* α-iron: DFT (LDA) second-order elastic constant C12 205.8 GPa, second-order elastic constant C44 151.6 GPa, maximum spin magnetic moment on a single atom 2.038 μ_B, Poisson's ratio from the Hill-averaged bulk and shear moduli 0.303, polycrystalline longitudinal sound velocity 6.847 km s⁻¹, polycrystalline shear wave velocity 3.638 km s⁻¹ [expt.: C12 141 GPa (α, single crystal), C44 116.6 GPa (α), ordered moment 2.2 μB (bcc, for Fe, 0 K, neutron diffraction), Poisson's ratio 0.28 (welded), longitudinal speed of sound 5900 m/s (298 K), transverse speed of sound 3240 m/s (298 K, Armco iron)]
* Ni in Fm-3m: DFT (PBEsol) second-order elastic constant C12 183.1 GPa, second-order elastic constant C44 148.9 GPa, maximum spin magnetic moment on a single atom 0.653 μ_B [expt.: C12 147.3 GPa (fcc), C44 124.2 GPa (fcc), ordered moment 0.62 μB (for Ni, neutron scattering)]